Computed values

* ThFe4Co in P-6m2: r²SCAN+DMFT at 600 K with a fixed double counting, paramagnetic, with an assumed rate for phonons DMFT resistivity at 600 K 81 micro-ohm cm
* ZrB in R$\bar{3}$m: linear response in r²SCAN λ$_e$-ph 0.21
* V$_3$Pb$_2$O$_9$ in Cc, gap: own, wavelength: 589, thickness: 100: r²SCAN+U with independent particles and r²SCAN+U's gap, at long wavelengths long-wavelength refractive index (IPA) 2.39, zero-frequency birefringence at the independent-particle level 0.048
* Ba3BiN in P63/mmc: HSE06 hybrid DFT formation enthalpy -0.9 eV per atom
* La$_2$Te in R$\bar{3}$m: r2SCAN meta-GGA hyperbolic bandwidth 0.00 eV, CIELAB chroma C*$_{ab}$ 13, L* 65, colour coordinate a* 6, CIELAB b* 12, lowest principal plasma energy 1.33 eV
* GeSb$_2$Te$_4$ in R3m: Meep, on r²SCAN+rVV10 with the gap of HSE06 polarization extinction ratio (PER) of the wire grid at 193 nm 12.9 dB, TM transmittance of the wire-grid polarizer at 193 nm 24 %
* V$_2$HoCaO$_6$ in P2$_1$: r²SCAN+U (remark: without LO-TO splitting) highest optical phonon frequency at Γ 671 cm^-1
* zircon-type VTmO$_4$: r2SCAN meta-GGA frequency of the highest optical mode at q = 0 neglecting LO–TO splitting 927 cm^-1, dominant Raman peak position (700–1400 cm⁻¹ window) 927 cm^-1, dS/dΩ of the strongest Raman line within 700–1400 cm⁻¹ 393.7 10⁻⁹ per cm and steradian, area of the dominant Raman band in the 700–1400 cm⁻¹ window normalised to the whole-spectrum area 35 %, combined scattering efficiency of all Raman peaks from 700 to 1400 cm⁻¹ (longitudinal optical phonons omitted) 599.4 10⁻⁹ per cm and steradian; vs measured: highest zone-centre phonon 894 cm⁻¹ (Raman)
* Hg3BeS4 in I-42m: HSE06 hybrid DFT calculated minimum direct energy gap 1.39 eV, density 6.87 g/cm³, energy above the convex hull of competing phases 33 meV/atom
* Sr$_2$SeS in R$\bar{3}$m: r²SCAN+rVV10 density 4.13 g/cm³, energy above the convex hull of competing phases 6 meV/atom, cohesive energy (E$_{coh}$) 4.85 eV per atom
* Ruddlesden-Popper Ba2SnO4 in I4/mmm: r2SCAN meta-GGA magnetic moment 0.0 μB per atom
* Rh$_4$Mg$_3$Sb in R$\bar{3}$m: G0W0 from r²SCAN G0W0 quasiparticle lifetime of electrons 2 eV above the Fermi level 8.1 fs, mean free path for inelastic scattering of 2 eV electrons at the G0W0 level 7.0 nm, mean free path for inelastic scattering of 5 eV electrons at the G0W0 level 1.3 nm, τ$_h$ at 2 eV (G₀W₀) 6.8 fs, hole λ$_{inel}$ (2 eV, G₀W₀) 1.3 nm
* MoRa$_3$O$_6$ in Fm$\bar{3}$m: r2SCAN meta-GGA magnetic moment 0.0 μB per atom
* CaAu5Cd in I-4m2: r2SCAN meta-GGA density 13.54 g/cm³, cohesive energy (E$_{coh}$) 3.34 eV per atom, density of states at the Fermi level 0.308 per eV per atom
* Zr$_2$CAs in P6$_3$/mmc: DFT (PBEsol) formation enthalpy -1.1 eV per atom
* AlAu in Pnma: r2SCAN meta-GGA shear modulus of elasticity 28 GPa, Young's modulus 78 GPa
* ScY$_2$N$_3$ in P$\bar{3}$m1: r²SCAN+rVV10 incompressibility 184 GPa
* Mn$_2$Cu$_3$Sr$_4$O$_4$Se$_4$ in Ibam: PBEsol+DMFT at 600 K (remark: sensitive to the assumed scattering) S²σ (paramagnetic, DMFT, T = 600 K) 0.6 μW/(cm K²)
* Cd$_3$Mg$_2$TeS$_4$ in I$\bar{4}$m2: derived from AMSET without the carriers' screening of phonons (r²SCAN's bands fitted to HSE06's, with spin-orbit coupling), and from the phonons' Boltzmann equation (r²SCAN) ZT_max (n-type, T = 900 K, κ$_{ph}$ scaled from 300 K) 0.24
* GaGe2Sb in I-42d: r²SCAN+rVV10 cell volume per atom 26 Å³ per atom
* CdRuY$_4$ in F$\bar{4}$3m: r2SCAN meta-GGA charge-current spin polarization P$_j$ (majority spin positive) 0.00 %, lowest intraband plasma frequency over all polarization directions 0.98 eV, largest principal plasma frequency 0.98 eV, resistivity × mean free path (ρλ) 63.3 10⁻¹⁶ Ω m², ρλ along the best axis 63.3 10⁻¹⁶ Ω m², ρ × λ (worst-case axis) 63.3 10⁻¹⁶ Ω m²
* IrSr$_2$BaO$_5$ in Immm: r2SCAN meta-GGA density 7.11 g/cm³, energy above the convex hull of competing phases 9 meV/atom, cohesive energy (E$_{coh}$) 5.37 eV per atom, density of states at the Fermi level 0.21 per eV per atom
* Sr2ScO3 in Immm: r2SCAN meta-GGA cell volume per atom 15 Å³ per atom
* Sn$_2$Zn$_2$Sb$_3$P in C2: r²SCAN's bands fitted to HSE06's (with spin-orbit coupling) E$_g$ used (HSE06+SOC) 0.55 eV
* Ga$_4$GeSb$_2$Se in I$\bar{4}$2m, temperature: 600, bands: hse06, doping: 19: r²SCAN's bands fitted to HSE06's (with spin-orbit coupling) HSE06+SOC band gap of the bands used (negative for band overlap) 0.51 eV
* Cd$_2$Ba$_5$Sb$_4$O$_2$ in C2/m: r²SCAN+rVV10 with the gap of HSE06, with independent particles extinction coefficient κ of the film at a wavelength of 248 nm 2.26, film n at 248 nm 1.79
* Ca4Ni3In16 in P4/mmm, (102) surface, no spin: r2SCAN meta-GGA surface energy per unit area 0.7 J/m^2
* In$_2$MgN$_2$ in R$\bar{3}$m: r2SCAN meta-GGA density 6.45 g/cm³, energy above the convex hull of competing phases 14 meV/atom, cohesive energy (E$_{coh}$) 3.56 eV per atom
* InGaTeO6 in P321: r2SCAN meta-GGA (remark: without LO-TO splitting) highest optical phonon frequency at Γ 763 cm^-1
* Al$_6$RhLa in P4/mmm: G0W0 from r²SCAN G0W0 quasiparticle lifetime of electrons 2 eV above the Fermi level 18.8 fs, mean free path for inelastic scattering of 2 eV electrons at the G0W0 level 3.8 nm, mean free path for inelastic scattering of 5 eV electrons at the G0W0 level 1.1 nm, τ$_h$ at 2 eV (G₀W₀) 8.0 fs, hole λ$_{inel}$ (2 eV, G₀W₀) 3.17 nm
* Cu2ZnSnTe2Se2 in P1, (011) surface: r2SCAN meta-GGA surface energy per unit area 0.4 J/m^2
* Ga$_2$SbP in I$\bar{4}$2d: r²SCAN's bands fitted to HSE06's (with spin-orbit coupling) E$_g$ used (HSE06+SOC) 1.53 eV